Simulation summary

Crystal  Space group  System  Method  Remark  Result  experiment
orthorhombic germanium monoselenide  -  -1.5% (001) biaxial strain  rVV10  without LO-TO splitting  top zone-centre optical mode 215 1/cm  unstrained GeSe (gamma, hexagonal layered, P63mc): highest zone-centre phonon 269 cm⁻¹ (Raman spectroscopy)
Sc-Ru-Cu compound Sc₃Ru₂Cu  Cmmm  -  PBEsol  -  cell volume per atom 16 Å3/atom  -
ordered ScNbSn₀.₂₅Ge₀.₇₅  I4mm  -  PET-OMAD-S (machine-learned potential)  doubtful: the cell and its end members may not have kept one structure  ΔH_mix relative to ScNbGe (P4/nmm) and ScNbSn (P4/nmm) 15.21 meV per atom  -
Mn2P  I4/mcm  +2.4% shear strain between [001] and [110]  r2SCAN  -  average distance from each atom to its closest neighbor 2.248 Å; shortest P–neighbor distance in the first coordination shell 2.244 Å; maximum distance from P to its first-shell neighbors 2.404 Å  -
magnesium silver tin telluride MgAg₂SnTe₄  I4̄  -  HISS  -  calculated bandgap 1.4 eV  -
zinc silicide Zn₂Si  R3̄m  -  MACE-MPA-0 (machine-learned potential)  -  cell volume per atom 17 Å3/atom  -
HfAu2  I4/mmm  -  r2SCAN  -  formation energy -0.6 eV atom⁻¹  -
ordered Mg₀.₂₅Cd₀.₇₅S₀.₅Se₀.₅  R3m  -  PET-OMat-S (machine-learned potential)  -  elastic constant C44 14.55 GPa; νH 0.347; polycrystalline P-wave velocity 3.983 km s⁻¹; shear sound speed (polycrystalline) 1.925 km s⁻¹; Debye temperature from elastic constants 214.2 K  -
Ni-Cu-Ga compound Ni₂CuGa  P4/mmm  in the Pt₂CuGa lattice  r2SCAN+rVV10  -  electronic density of states near the Fermi level (within about 0.2 eV) 0.372 states/eV per atom; largest atomic spin magnetic moment 0.000 Bohr magnetons  -
sodium lithium actinium phosphide NaLi₂AcP₂  P3̄m1  -4.5% (0001) biaxial strain  r2SCAN+D3(BJ)  -  strain energy per atom 35.88 meV per atom; average in-plane stress (tensile positive) -6.847 GPa  -
calcium lead telluride CaPbTe₂  R3̄m  -  r2SCAN  without LO-TO splitting  top zone-centre optical mode 174 1/cm  -
Ga₂MgAs₂O₇  R32  -  HSE06  -  calculated bandgap 5.3 eV  -